Simulation summary

We ran PBE on LaLuAl₂O₆ [Pmma, #51] and found that its theoretical smallest direct gap is 4.358 eV. As measured, SrS (Fm-3m) has a smallest direct gap of 4.83 eV (NaCl type, single crystal, 2 K, direct gap at X point). When rocksalt strontium sulphide is calculated with LAK, the theoretical smallest direct gap is 3.611 eV. When unstrained CaTiO3 (orthorhombic perovskite, Pnma) is measured, the smallest direct gap is 3.5 eV (Gamma-Gamma, approximate). We ran PBEsol on calcium titanium oxide [Pm3̄m, #221] (lattice parameters set to PbTiO₃ values) and found that its theoretical smallest direct gap is 2.263 eV. We ran r²SCAN on ordered Mg₀.₅Zn₀.₅S [P4/mmm, #123] (lattice parameters set to MgZnSe₂ values) and found that its theoretical smallest direct gap is 0.967 eV. We ran GW (G0W0 from PBE) on WMo₃S₆Se₂ [Pm, #6] (under uniaxial strain of +1% in the [010] direction, other dimensions fixed) and found that its theoretical smallest direct gap is 1.908 eV. When CsLi3S2 [P-3m1] (+1% biaxial strain in the (0001) plane) is calculated with LDA, the theoretical smallest direct gap is 2.685 eV. We ran PBE0 on Cd₃ZnS₃Se [Pm, #6] and found that its theoretical smallest direct gap is 2.946 eV. Experimentally, CoAl2O4 (Fd-3m) has a band gap of 3.9 eV (powder, nanostructure, diffuse reflectance). We ran PBE+U on cobalt aluminum oxide spinel (ε_biax = +1.2% in the (001) plane) and found that its theoretical smallest direct gap is 3.928 eV. When Mg₂Zn₅O₇ [R3m, #160] is calculated with r²SCAN, the theoretical smallest direct gap is 1.470 eV. When an atomically thin sheet of Ba₂SnGeS₄ is calculated with vdW-DF-cx, the theoretical smallest direct gap is 0.555 eV. We ran HSE06@PBE on an atomically thin sheet of tungsten telluride (uniaxial ε = -1.5% along the shortest lattice translation) (remark: doubtful: the step to a band edge, which was taken from another method's bands, may not hold here) and found that its theoretical smallest direct gap is 1.857 eV. We ran HSE06@PBE on InGaSSe [P3̄m1, #164] (ε_biax = +2.4% in the (0001) plane) and found that its theoretical smallest direct gap is 0.883 eV. When Sc₂Ge₂Se₅ [P3̄m1, #164] is calculated with HSE06, the theoretical smallest direct gap is 1.191 eV. Experiment gives unstrained MgO (rock-salt, Fm-3m) a band gap of 7.8 eV (approximate). When magnesia (ε_[111] = +3%, uniaxial) is calculated with HSE06@PBE, the theoretical smallest direct gap is 6.185 eV. We ran HSE06@PBE on ordered HgCl₀.₅I₀.₅ [I4mm, #107] (under uniaxial strain of +3% in the [110] direction, other dimensions fixed) and found that its theoretical smallest direct gap is 3.407 eV. We ran r²SCAN on Ga₇Te₁₀ [R32, #155] (at a pressure of 8 GPa) and found that its theoretical smallest direct gap is 1.055 eV. When KNaLi2Se2 [P4mm] (-1% biaxial strain in the (001) plane) is calculated with GW (G0W0 from PBE), the theoretical smallest direct gap is 3.639 eV. We ran GW (G0W0 from PBE) on Ca3P2 [P-3m1] (-2% uniaxial strain along [11-20]) and found that its theoretical smallest direct gap is 2.742 eV. We ran WC on ScGaAl₂O₆ [R3, #146] and found that its theoretical smallest direct gap is 4.053 eV. Measurements on Si (phase not stated) find a smallest direct gap of 3.4 eV (4.2 K, at Γ point). When 4H-silicon [P6₃/mmc, #194] is calculated with vdW-DF-C09, the theoretical smallest direct gap is 1.170 eV. When GaP0.5As0.5 (alloy, F-43m) is measured, the smallest direct gap is 2.04 eV (polycrystal, 1e+17 carriers per cm³, 300 K, electroreflectance). We ran GW (G0W0 from PBE) on CuAu-ordered GaP₀.₅As₀.₅ [P4̄m2, #115] (lattice parameters set to Al₂PAs values) and found that its theoretical smallest direct gap is 1.545 eV. When ScGe2SbS5 [P3m1] is calculated with HSE06, the theoretical smallest direct gap is 1.086 eV. We ran PBE on ordered Sn₀.₅Si₀.₅O₂ [Pmn2₁, #31] (ε_biax = +0.5% in the (001) plane) and found that its theoretical smallest direct gap is 1.696 eV. We ran HSEsol on titanium orthosilicate [C2, #5] (ε_biax = +1.5% in the (001) plane) and found that its theoretical smallest direct gap is 5.356 eV. When ordered Cd₀.₅Hg₀.₅S [P4̄m2, #115] (ε_biax = -1.5% in the (001) plane) is calculated with PBEsol, the theoretical smallest direct gap is 0.161 eV. We ran r²SCAN on LuInSi₂O₇ [C2, #5] and found that its theoretical smallest direct gap is 3.970 eV. Measurements on Zr0.5Ti0.5O2 (alloy, Pbcn) find a band gap of 3.65 eV (diffuse reflectance at room temperature). When ordered Zr₀.₅Ti₀.₅O₂ [Pmma, #51] is calculated with AM05, the theoretical smallest direct gap is 2.208 eV. When Na₃AlP₂ [C2/c, #15] (ε_biax = -4.5% in the (001) plane) is calculated with HSE06@PBE, the theoretical smallest direct gap is 2.711 eV. We ran HSEsol on TiSn₃S₈ [R3̄m, #166] and found that its theoretical smallest direct gap is 1.372 eV. We ran HSE06@PBE on MgCd₂HgTe₄ [Pm, #6] (+3.38% shear deformation between [010] and [100]) and found that its theoretical smallest direct gap is 1.324 eV. We ran LDA on Li₈GeO₆ [P6₃cm, #185] and found that its theoretical smallest direct gap is 3.860 eV. When unstrained HfO2 (monoclinic, P21/c) is measured, the smallest direct gap is 5.61 eV (powder, 300 K, diffuse reflectance). We ran GW (G0W0 from PBE) on tetragonal hafnia (ε_biax = +1.6% in the (001) plane, all other strains zero) and found that its theoretical smallest direct gap is 6.207 eV.